Simulation summary

| compound | symmetry | system | method | remark | result | experiment |
|---|---|---|---|---|---|---|
| B2 CoAl | Pm-3m | -1% equibiaxial strain in (001) | DFT (PBE) | without LO-TO splitting | highest Γ-point phonon frequency 335 cm-1 | - |
| AgSe | Cccm | - | WC | doubtful: it includes the strain energy of another functional's geometry | E − E(C2/c) 41.55 meV/atom | - |
| Ba2ZrTiO6 | P4mm | +3% equibiaxial strain in (110), other strain components zero | DFT (PBE) | - | average nearest-neighbor distance 2.196 Å; shortest Zr–X distance (X in the first shell) 2.028 Å; maximum distance from Zr to its first-shell neighbors 2.419 Å | - |
| Mg2SiO4 | Fd-3m | +1% uniaxial strain along [001] | rigid-ion Morse (force field) | - | cell volume per atom 9.7 Å³ per atom | unstrained Mg2SiO4 (Fd-3m): volume 9.36 Å³/atom (diffraction) |
| RuNiSi2 | P4/mmm | - | PET-OMat-S (machine-learned potential) | - | bulk modulus B0 208 GPa | - |
| rutile FeF2 | - | +2% equibiaxial strain in (001) | DFT (PBEsol) | - | magnetic moment 0.00 Bohr magnetons per atom | FeF2 (amorphous): saturation moment per atom 1.3 μB (film, approximate; saturated at high field, below 21 K, magnetization) |
| Al | - | - | DFT-LDA | - | bulk modulus B0 94 GPa | bulk modulus 72 GPa (298 K) |
| Pb2SiGe3 | Cm | - | revPBE | - | mean density of states in a window of roughly ±0.2 eV centred on EF 0.086 states/eV per atom | - |
| In2Al5N7 | I-4m2 | - | PET-OMat-S (machine-learned potential) | - | polycrystalline shear modulus in the Voigt-Reuss-Hill approximation 93.24 GPa; E_VRH 235.9 GPa; single-crystal elastic constant C11 320.1 GPa; single-crystal elastic constant C12 49.65 GPa; single-crystal elastic constant C13 135.1 GPa; single-crystal elastic constant C33 228.3 GPa | - |
| Cu8O3S | P-42m | - | DFT (PBEsol) | - | unit-cell parameter a 4.334 Å; cell parameter along the c axis 8.956 Å; calculated density 5.809 g/cm^3; average nearest-neighbor distance 1.856 Å | - |
| WMoSe4 | - | 2D form | r2SCAN meta-GGA | - | electron affinity χ 3.89 eV | - |
| CaCl2 | Fm-3m | - | PET-MAD-S 1.6 (machine-learned potential) | without LO-TO splitting | highest Γ-point phonon frequency 200 cm-1 | - |
| La2O2Bi2Se3S | - | 2D form | DFT (PBE) | doubtful | ionization potential (IP) 5.06 eV | - |
| Sr5V2SbO10 | Cm | - | PBE+U | - | E_f -2.85 eV per atom | - |
| CuFePt2F12 | P-1 | -1.5% strain applied along the [100] axis | DFT (PBEsol) | - | unit-cell parameter a 4.991 Å; cell length b 5.448 Å; cell parameter along the c axis 8.760 Å; calculated density 6.053 g/cm^3; average nearest-neighbor distance 1.955 Å; shortest Cu–X distance (X in the first shell) 2.015 Å | - |
| TiSiN2O | Cc | uniaxial strain ∥ [001]: +1%, transverse dimensions constant | r2SCAN meta-GGA | - | calculated Eg 2.79 eV | - |
| CoFe | Cmmm | under 8 GPa | DFT (PBEsol) | - | unit-cell parameter a 2.745 Å; cell length b 3.929 Å; cell parameter along the c axis 3.899 Å; calculated density 9.065 g/cm^3; average nearest-neighbor distance 2.384 Å; shortest Fe–X distance (X in the first shell) 2.384 Å | CoFe (phase not stated) at ambient pressure: density 8031 kg/m³ |
| SiGe5C2 | P3m1 | - | r2SCAN meta-GGA | - | mean density of states in a window of roughly ±0.2 eV centred on EF 0.260 states/eV per atom | - |
| SrCa2F6 | P-3m1 | - | DFT (PBE) | - | CBM effective mass 0.54 mₑ | - |
| Ge4SSe2Te | Pm | +2% equibiaxial strain in (001) | GW (G0W0@PBE) | - | calculated Eg 1.05 eV | - |
| ScInN2 | P3m1 | - | WC | doubtful | direction-averaged hole mass mh (harmonic mean) 0.514 mₑ | - |
| SrMg2Bi2 | P-3m1 | - | PW91 | - | calculated Eg 0.51 eV | - |
| Zr5CN4 | C2/m | +2% equibiaxial strain in (001) | DFT (PBEsol) | - | mean density of states in a window of roughly ±0.2 eV centred on EF 0.303 states/eV per atom; strain-induced change in total energy 15.58 meV/atom; average in-plane stress (tensile positive) 10.21 GPa | - |
| alpha-PbO2-type SnO2 | - | under 8 GPa | DFT (PBE) | - | calculated density 7.064 g/cm^3; average nearest-neighbor distance 2.033 Å; mean Sn-site bond distance (CN = 7) 2.238 Å | SnO2 (P42/mnm) at ambient pressure: density 6.95 g/cm³ (298 K) |
| Ti6GaBSb | P-6 | - | DFT-LDA | - | cell volume per atom 15.1 Å³ per atom | - |
| Sn5GeSi10 | P2 | - | r2SCAN meta-GGA | - | unit-cell parameter a 5.780 Å; cell length b 11.62 Å; cell parameter along the c axis 5.815 Å; calculated density 4.028 g/cm^3; average nearest-neighbor distance 2.461 Å; cell angle beta (conventional cell) 90.15 ° | - |
| orthorhombic GeS | Pnma | -2% strain applied along the [010] axis | r2SCAN meta-GGA | - | calculated Eg 1.22 eV | unstrained GeS (Pnma): band gap 1.6 eV |
| tetragonal Ruddlesden-Popper Sr3Hf2O7 | I4/mmm | under 1.5 GPa | DFT (PBEsol) | - | cell volume per atom 14.3 Å³ per atom | - |
| CrFeB4 | P-6m2 | - | PW91 | - | calculated Eg 0.00 eV | - |
| Mg3ScAg4 | P4/mmm | ordered P4/mmm structure with 50% unlike-atom pairs | DFT-LDA | - | cell volume per atom 17.4 Å³ per atom | - |
| InGaPAs | Cm | - | revPBE+D3(BJ) | - | calculated minimum direct band gap 0.427 eV | - |
| SnGeO3 | C2/m | +0.75% equibiaxial strain in (001) | r2SCAN+D3(BJ) | - | direction-averaged hole mass mh (harmonic mean) 0.443 mₑ | - |